Simulation summary

We ran r2SCAN on monoclinic Sn2TiTe2Se4 (C2/m) and found that its density of states N(E) averaged over approximately EF ± 0.2 eV is 0.391 states/eV per atom. We ran MACE-MPA-0 (machine-learned potential) on triclinic Na3Cu3Sb2Se2S6 (P1) (remark: without LO-TO splitting) and found that its highest-frequency Γ mode without LO–TO splitting is 340 cm-1. When monoclinic La3AgO6 (P2/m) (keeping the La3CuO6 lattice) is calculated with PBEsol, the bulk modulus K is 146 GPa. When rhombohedral Na3Ag3As2 (R-3m) (+3.6% uniaxial strain parallel to [1-100]) is calculated with r2SCAN, the strain energy Es is 2.641 meV/atom and the longitudinal stress in uniaxial tension (+) or compression (−) is 1.057 GPa. When trigonal Ga2B2As3Sb (P3m1) (ε_biax = +1% in the (10-10) plane) is calculated with LDA, the density of states N(E) averaged over approximately EF ± 0.2 eV is 0.185 states/eV per atom. When a 2D slab of Pt2SSe3 (keeping the Ge2SSe3 lattice) is calculated with r2SCAN (remark: doubtful), the E_vac − E_VBM is 6.0 eV. We ran PET-MAD-S 1.6 (machine-learned potential) on orthorhombic bismuth indate (BiInO3) (Pna2_1) (ε_biax = +0.75% in the (100) plane) and found that its volume is 14 A^3/atom. In the lab, unstrained BiInO3 (Pna21) shows a volume of 13.99 Å³/atom (diffraction). We ran PBEsol on PdPtB (Pmn21) and found that its volume is 13 A^3/atom. When monoclinic Ge6Si5C3 (Cm) (+1% uniaxial strain parallel to [001]) is calculated with SevenNet-0 (machine-learned potential) (remark: doubtful: it relaxed to a cell whose proportions differ from the given one's by over 8%), the volume is 17 A^3/atom. When rhombohedral FeZnPb2O6 (R3) is calculated with AM05+U, the density of states N(E) averaged over approximately EF ± 0.2 eV is 0.204 states/eV per atom, the spin polarization near EF is -67.67 % and the maximum atom-resolved spin moment is 4.271 Bohr magnetons. We ran HSE06 on TaRuNi4 (F-43m) and found that its net magnetic moment μ is 0.6 μ_B/atom. When InGa4AsPSb3 (P1) is calculated with HSE06 (remark: doubtful: it includes the strain energy of another functional's geometry), the ΔEf is -0.3 eV/atom. We ran OFR2 on TaRuCoGa (F-43m) (+1% biaxial strain in the (111) plane) and found that its net magnetic moment μ is 0.3 μ_B/atom. We ran BEEF-vdW on RhTi4Al5 (P4/mmm) and found that its density of states N(E) averaged over approximately EF ± 0.2 eV is 0.841 states/eV per atom, its polycrystalline shear modulus in the Voigt-Reuss-Hill approximation is 72.06 GPa, its VRH Young's modulus is 180.9 GPa, its C11 is 222.7 GPa, its C12 is 55.53 GPa and its C13 is 98.70 GPa. We ran r2SCAN on monoclinic Zr4Li (C2/m) and found that its average distance from the Li site to its 12 nearest neighbors is 3.110 Å. We ran r2SCAN+rVV10 on tetragonal LaRh2Ga2 (P4/nmm) and found that its computed VBM–CBM gap is 0.0 eV. We ran HSE12s on hexagonal Ti5Ta (P-62m) (remark: without LO-TO splitting) and found that its highest-frequency Γ mode without LO–TO splitting is 302 cm-1. We ran r2SCAN on rhombohedral MnFeCo4Ga2 (R3m) (ε_biax = +2.4% in the (11-20) plane) and found that its density of states N(E) averaged over approximately EF ± 0.4 eV is 0.675 states/eV per atom, its spin polarization near EF is -27.20 %, its maximum atom-resolved spin moment is 3.289 Bohr magnetons, its strain energy Es is 14.98 meV/atom and its mean in-plane stress σ∥ (positive = tensile) is 8.152 GPa. When Ge4S2SeTe (R3m) (R3m order with 20% unlike pairs) is calculated with MS1, the computed VBM–CBM gap is 0.5 eV. When BeO (P42/mnm) (+3% biaxial strain in the (100) plane) is calculated with DD-RSH-CAM, the computed direct gap Eg,dir is 10.91 eV and the median optical excitation energy is 18.28 eV. In experiments on unstrained BeO (wurtzite, P63mc), the band gap is 10.6 eV. We ran WC on orthorhombic Zr3Se (Cmcm) and found that its density of states N(E) averaged over approximately EF ± 0.2 eV is 0.624 states/eV per atom. When ZnIn2Se4 (P-42m) is calculated with PBEsol, the mass per unit volume is 5.456 g/cm^3, the mean nearest-neighbor separation is 2.504 Å, the lattice parameter along the a axis is 5.744 Å, the c-axis length is 5.635 Å and the average distance from the Zn site to its 4 nearest neighbors is 2.465 Å. When ZnIn2Se4 (defect chalcopyrite, I-4) is measured, the density is 5.44 g/cm³. When tetragonal Ti3Fe2Pd (P4/mmm) ((001) in-plane biaxial strain of +3%, no out-of-plane cell relaxation) is calculated with r2SCAN, the density of states N(E) averaged over approximately EF ± 0.2 eV is 0.657 states/eV per atom and the mean in-plane stress σ∥ (positive = tensile) is 10.94 GPa. We ran SOGGA on CeCu3B2 (P6/mmm) and found that its volume is 12 A^3/atom. We ran SevenNet-l3i5 (machine-learned potential) on cubic VFeCoGa (F-43m) (-1.6% uniaxial strain parallel to [001]) and found that its volume is 12 A^3/atom. We ran r2SCAN+D3(BJ) on monoclinic C5H8F4N2O (C2/c) and found that its softest optical mode frequency at q = 0 (negative if unstable) is 23.49 cm-1. When tetragonal LiCaBN2 (I-4m2) is calculated with r2SCAN, the bulk modulus K is 65 GPa. We ran r2SCAN on MgZn3S3Te (R3m) and found that its mass per unit volume is 4.105 g/cm^3, its mean nearest-neighbor separation is 2.396 Å, its lattice parameter along the a axis is 3.966 Å, its c-axis length is 39.58 Å and its average distance from the Mg site to its 4 nearest neighbors is 2.599 Å. We ran r2SCAN on MgCdSn2Sb4 (I-4) and found that its hole effective mass mh* harmonically averaged over directions is 0.073 mₑ. We ran r2SCAN on rhombohedral Ge3Si4C3 (R3m) (+3% uniaxial strain parallel to [11-20]) and found that its lattice parameter along the a axis is 3.449 Å, its c-axis length is 43.76 Å, its mass per unit volume is 3.981 g/cm^3, its mean nearest-neighbor separation is 1.991 Å, its shortest bond length from Si to its first coordination sphere is 1.883 Å and its maximum distance from Si to its first-shell neighbors is 2.395 Å. We ran PBEsol on monoclinic Sc2In2As3F3 (C2) and found that its computed VBM–CBM gap is 0.2 eV. We ran MACE-MPA-0 (machine-learned potential) on hexagonal chromium(II) sulfide (CrS) (P6_3/mmc) (remark: doubtful: it relaxed to a cell whose proportions differ from the given one's by over 8%) and found that its volume is 14 A^3/atom. Experimentally, it has a volume of 14.81 Å³/atom (diffraction).